DFT (PBEsol) predicts that Ge substituting for C in Si2CN4 (Aea2) (1 in 4) has a ΔE$_{sub}$ of 2.89 eV.
When Sr2CeIrO6 (P21/c) is measured, the band gap is 0.3 eV (activation fit to high-temperature resistivity). HSE06 hybrid DFT predicts that double perovskite Sr$_{2}$CeIrO$_{6}$ (remark: doubtful) has a calculated E$_{gap}$ of 1.14 eV.
PBEsol+U predicts that ZnSiSbAs (I212121) has a CBM effective mass of 0.06 m_0.
HISS+SOC gives the (100) surface of lead cadmium sulfide Pb$_{5}$CdS$_{6}$ (C2/m) (10.1 Å film) an ionization potential (IP) of 5.96 eV.
BLYP gives Li incorporated on the Ir sublattice (Li$_{Ir}$) in rutile-type iridium dioxide (1 in 8) (remark: doubtful: it includes the strain energy of another functional's geometry) a ΔE$_{sub}$ of -1.63 eV.
BLYP predicts that the Au-Cu compound Au$_{2}$Cu (Pnma) has an average DOS within approximately ±0.4 eV of the Fermi level of 0.300 states/eV per atom.
MS-PBEl gives the (110) surface of MgNi2Ga (P4/mmm) (4.1 Å film) a work function Φ of 4.19 eV.
BLYP predicts that rubidium hexaiodopalladate (I4/m) (remark: doubtful: it includes the strain energy of another functional's geometry) has a formation enthalpy of -0.79 eV/atom.
HSE12 predicts that Se incorporated on the Ga sublattice (Se$_{Ga}$) in gallium(III) phosphide (12.5% Se) has a calculated HOMO-LUMO gap of 0.000 eV.
HSE06 hybrid DFT predicts that the (110) surface of ScTiO (P4/nmm) (6.6 Å film) has an average DOS within approximately ±0.2 eV of the Fermi level of 0.511 states/eV per atom.
r2SCAN meta-GGA gives the yttrium bismuth molybdenum nitride YBi$_{3}$Mo$_{4}$N$_{12}$ (C2) a cell volume per atom of 15.8 Å^3/atom.
DFT (PBEsol) gives the silver copper fluoride Ag$_{2}$Cu$_{3}$F$_{8}$ (C2/m) a B$_{0}$ of 36 GPa.